We ran PBE on RuPdPtNi (No. 47) (fixed RuCoPtNi cell) and found that its total magnetic moment per atom is 0.00 μ_B/atom.
We ran PBEsol on Fe3Co2Ni (Cmmm) (+3% uniaxial strain along [100], other dimensions held) and found that its total magnetic moment per atom is 2.04 μ_B/atom.
We ran PBEsol on a sheet of vanadium disulfide (VS$_2$) and found that its total magnetic moment per atom is 0.26 μ_B/atom.
When orthorhombic MnP (Pnma) (-1.5% uniaxial strain along [010]) is calculated with PBE, the total magnetic moment per atom is 0.67 μ_B/atom. In experiments on unstrained MnP (Pnma), the saturation moment per atom is 0.6 μB (low-temperature saturation value).
We ran PBE+U on Sr$_4$Cr$_2$O$_7$ (No. 64) and found that its total magnetic moment per atom is 0.00 μ_B/atom.
We ran PW91 on SmNd (No. 194) and found that its total magnetic moment per atom is 5.24 μ_B/atom.
We ran PBE on MnFePt6 (P4/mmm) (on the lattice of MnFeNi6) (remark: doubtful) and found that its total magnetic moment per atom is 0.91 μ_B/atom.
When YReFe$_2$Si$_2$ (No. 65) is calculated with LDA, the total magnetic moment per atom is 0.43 μ_B/atom.
We ran r²SCAN on europium hexaboride (EuB$_6$) (No. 221) and found that its total magnetic moment per atom is 0.98 μ_B/atom. As measured, it has a net moment of 1 μB/atom.
We ran PBEsol on V$_3$C$_2$F (No. 115) and found that its total magnetic moment per atom is 0.24 μ_B/atom.
When FeCo3 (Cmmm) (+2.4% biaxial strain in the (001) plane, other dimensions held) is calculated with PBEsol, the total magnetic moment per atom is 1.89 μ_B/atom.
We ran PBEsol on YMn3Nb3Ge6 (#183) (+0.8% biaxial strain in the (0001) plane) and found that its total magnetic moment per atom is 0.45 μ_B/atom.
We ran PBEsol on Th2FeS5 (C2/c) (spins alternating (001) planes) and found that its total magnetic moment per atom is 0.00 μ_B/atom.
When Co2Ni5 (Immm) is calculated with LDA (VWN), the total magnetic moment per atom is 0.89 μ_B/atom.
When MnFeNi$_2$ (No. 47) (biaxially strained by +0.75% in the (010) plane) is calculated with PBEsol, the total magnetic moment per atom is 0.00 μ_B/atom.
When rhombohedral ScBiTi2O6 (R3) is calculated with r²SCAN, the total magnetic moment per atom is 0.20 μ_B/atom.
When FeRu (Pm-3m) is calculated with PBE, the total magnetic moment per atom is 1.43 μ_B/atom.
We ran PBE+U on Mg$_2$Mn$_3$O$_5$ (No. 12) and found that its total magnetic moment per atom is 0.00 μ_B/atom.
When hexagonal LaCeAl2Sn2 (P-6m2) is calculated with PBEsol, the total magnetic moment per atom is 0.17 μ_B/atom.
We ran TPSS on MnCo$_3$PtNi$_3$ (No. 115) and found that its total magnetic moment per atom is 1.25 μ_B/atom.
We ran LDA on Li$_2$TaOsO$_6$ (No. 146) (biaxially strained by -2.4% in the (0001) plane) and found that its total magnetic moment per atom is 0.17 μ_B/atom.
We ran WC on A15 vanadium-gallium (remark: doubtful) and found that its total magnetic moment per atom is 0.23 μ_B/atom.
When MnMoP2 (P-6m2) (at 3 GPa) is calculated with PBEsol, the total magnetic moment per atom is 0.00 μ_B/atom.
When YNi3 (Pm-3m) is calculated with LDA, the total magnetic moment per atom is 0.00 μ_B/atom. In experiments on YNi3 (R-3m), the saturation moment per atom is 0.03 μB (magnetic measurement).
We ran AM05 on CoFe (Pm-3m) and found that its total magnetic moment per atom is 2.20 μ_B/atom. Experiment gives CoFe (Pm-3m) a saturation moment per atom of 2.35 μB (CuZn type, 0 K, ordered state).
We ran PBEsol on Eu$_3$FeO (No. 221) (biaxially strained by -3% in the (110) plane, cell otherwise fixed) and found that its total magnetic moment per atom is 4.69 μ_B/atom.
We ran PBEsol+U on NaGdO2 (I41/amd) and found that its total magnetic moment per atom is 1.75 μ_B/atom.
When Mn$_2$PtNi$_5$ (No. 65) is calculated with PW91, the total magnetic moment per atom is 1.19 μ_B/atom.
We ran PBE+U on Eu3Co11C4 (P6/mmm) and found that its total magnetic moment per atom is 0.73 μ_B/atom.
We ran PBEsol on ferrotapiolite (iron(II) tantalate) (moments aligned ferromagnetically) and found that its total magnetic moment per atom is 0.44 μ_B/atom.
We ran PBE on V2Nb (P-3m1) (on the lattice of Ti2Nb) and found that its total magnetic moment per atom is 0.15 μ_B/atom.
We ran PBEsol on NaLaFeTaO$_6$ (No. 216) (under 9 GPa) (remark: doubtful) and found that its total magnetic moment per atom is 0.10 μ_B/atom.